formula & space group & system & theory & remark & calculated minimum direct band gap [eV] & experiment \\
\hline
Mg$_{2}$Sn$_{2}$GeO$_{8}$ & C2 & - & sX-LDA & - & 4.321 & - \\
Ca$_{3}$PtO$_{4}$ & I4/mmm & - & HSE06 hybrid DFT & - & 3.961 & - \\
HfTi3S3Se5 & Pm & - & HSE06+D3(BJ) & doubtful & 0.300 & - \\
SnGeBi2S5 & R3m & - & HSE03 & doubtful: the gap is so narrow that the bands may be crossed or inverted & 0.178 & - \\
Cd$_{2}$Zn$_{2}$SeTe$_{3}$ & R3m & - & evGW0@r²SCAN & - & 1.305 & - \\
r-BN & R3m & -3% uniaxial strain along [11-20] & HSE06 hybrid DFT & - & 6.166 & BN (hexagonal layered, P63/mmc): smallest direct gap = 6.36 eV (film, 300 K, photocurrent excitation spectroscopy) \\
double perovskite MgLa$_{2}$GeO$_{6}$ & - & - & HSE06 hybrid DFT & - & 6.109 & - \\
rutile titanium(IV) oxide & - & strained +1.8% in shear between [110] and [001] & HSE06 hybrid DFT & - & 3.394 & unstrained TiO2 (rutile, P42/mnm): smallest direct gap = 3.2 eV \\